First-principles data

* orthorhombic VBa2O3H (space group Immm), P = 12 GPa: Hartree-Fock largest atomic spin magnetic moment 1.917 Bohr magnetons
* CaRuPb2O6 (space group R3), R3 order with 71% unlike pairs: HISS largest atomic spin magnetic moment 1.864 Bohr magnetons
* ilmenite nickel(II) titanate, uniaxial ε_[0001] = +2%, ε⊥ = 0: DFT-PBEsol largest atomic spin magnetic moment 1.497 Bohr magnetons, energy relative to the unstrained structure 3.041 meV per atom, stress along the uniaxial loading direction (positive for tension) 5.301 GPa [experiment: unstrained NiTiO3 (trigonal, R-3): ordered moment 2.2 μB (for Ni, 4.2 K)]
* tetragonal CoAg2SiTe4 (space group I-42m), +2.4% (001) biaxial strain, out-of-plane dimension fixed: mBEEF largest atomic spin magnetic moment 2.347 Bohr magnetons
* triclinic Fe4Sb5O13 (space group P-1), with the lattice vectors of Fe4As5O13: DFT-HSE06 largest atomic spin magnetic moment 4.168 Bohr magnetons
* trigonal FeRbO6I (space group P312), P = 10 GPa: PBEsol+U+SOC largest atomic spin magnetic moment 2.027 Bohr magnetons, maximum magnitude of the site-projected orbital moment 0.005 Bohr magnetons
* rhombohedral NiBaTe2O8 (space group R-3), spiral order, spins rotating in 120° steps: LDA+U largest atomic spin magnetic moment 1.695 Bohr magnetons, energy relative to the FM-initialized state 0.016 meV per Ni atom
* orthorhombic osmium tetrachloride (space group Cmmm), under biaxial strain of -1% in the (001) plane: BEEF-vdW largest atomic spin magnetic moment 1.364 Bohr magnetons, energy relative to the unstrained structure 0.897 meV per atom, average in-plane stress (σxx + σyy)/2 (tensile > 0) -0.295 GPa
* MnWSe4 (space group P2/c): DFT-HSE06 largest atomic spin magnetic moment 3.607 Bohr magnetons
* trigonal ReTi2Se2Te4 (space group P3m1): HSE12s largest atomic spin magnetic moment 0.964 Bohr magnetons
* trigonal Gd2S2Te (space group P-3m1), with the lattice vectors of Ac2S2Te: DFT-HSE06 largest atomic spin magnetic moment 6.879 Bohr magnetons
* trigonal MnYCsCl6 (space group P-31c): DD-r2SCANH largest atomic spin magnetic moment 4.644 Bohr magnetons
* double perovskite barium manganese tungstate: DFT-HSE06 (remark: not the ground state) largest atomic spin magnetic moment 4.529 Bohr magnetons [experiment: ordered moment 4.5 μB (cubic double perovskite, for Mn, 2 K, neutron powder diffraction)]
* tetragonal UGeO4 (space group I41/amd): DFT-HSE06 largest atomic spin magnetic moment 1.699 Bohr magnetons
* trigonal TiV2S4Se2 (space group P3m1), with the lattice vectors of V2CrS4Se2: DFT-HSE06 largest atomic spin magnetic moment 1.130 Bohr magnetons
* wolframite-type nickel tungstate, FM configuration: DFT (LDA) largest atomic spin magnetic moment 1.498 Bohr magnetons [experiment: NiWO4 (P2/c): ordered moment 2.25 μB (for Ni, by neutron diffraction, on a single crystal)]